Computed values

* BiSbSe2Te (space group R3m), 2D sheet, number of layers: 1: PBE+D3(BJ) formation energy -0.17 eV per atom
* BaCaH4Ge2O8 (space group I-4): PBEsol+D3(BJ) (remark: doubtful: it includes the strain energy of another functional's geometry) formation energy -1.93 eV per atom
* NaAgCl2 (space group Pmmn): PET-MAD-S 1.6 (machine-learned potential) formation energy -1.38 eV per atom
* Sn4P4IBr3 (space group P1): DFT-PBEsol formation energy -0.17 eV per atom
* In2AlGaAs3Sb (space group Pm): MACE-MPA-0 (machine-learned potential) formation energy -0.25 eV per atom
* Zn3SSeTe (space group P3m1): DFT-PBEsol formation energy -0.58 eV per atom
* CaH2GeO4 (space group I-42d): DFT-r2SCAN formation energy -1.99 eV per atom
* rocksalt lead telluride (space group Fm-3m): WC formation energy -0.37 eV per atom [measured: formation enthalpy -70.3 kJ/mol]
* YAg2 (space group I4/mmm): DFT (LDA) formation energy -0.37 eV per atom [measured: formation enthalpy -79.8 kJ/mol (high-temperature direct synthesis calorimetry)]
* zirconium silicate (space group I41/amd): DFT-PBEsol (remark: doubtful) formation energy -3.25 eV per atom [measured: formation enthalpy -2033.4 kJ/mol (zircon)]
* ZnTi4As4Se (space group I4/mmm): rev-vdW-DF2 (remark: doubtful: it includes the strain energy of another functional's geometry) formation energy -0.49 eV per atom
* VTiO4 (space group Cmmm): DFT (LDA) (remark: doubtful: it includes the strain energy of another functional's geometry) formation energy -2.99 eV per atom
* Rb2SiF6 (space group Fm-3m): DFT-PBE formation energy -3.15 eV per atom [measured: formation enthalpy -2838 kJ/mol, or -3.268 eV/atom (single crystal, 298 K)]
* Na2TaNbO6 (space group P4mm): DFT-PBE formation energy -2.59 eV per atom
* ZrV2O6H2 (space group P-3m1), 2D sheet, number of layers: 1: PBE+D3(BJ) formation energy -1.91 eV per atom
* In5AlGa2Te8 (space group C2): DFT-r2SCAN formation energy -0.33 eV per atom